Computed values

| formula | space group | functional | atomic volume [A^3/atom] | experiment |
|---|---|---|---|---|
| MgTe | Fm-3m | PBEsol | 25.8 | MgTe (P63mc): volume = 32.42 Å³/atom (diffraction) |
| Cs2CuScCl6 | P-3m1 | SevenNet-l3i5 (machine-learned potential) | 29.6 | - |
| Mo1 S4 Ta1 | C2/m | PBE+D3(BJ) | 18.0 | - |
| Ge2 O6 Zr1 | C222 | SevenNet-0 (machine-learned potential) | 19.9 | - |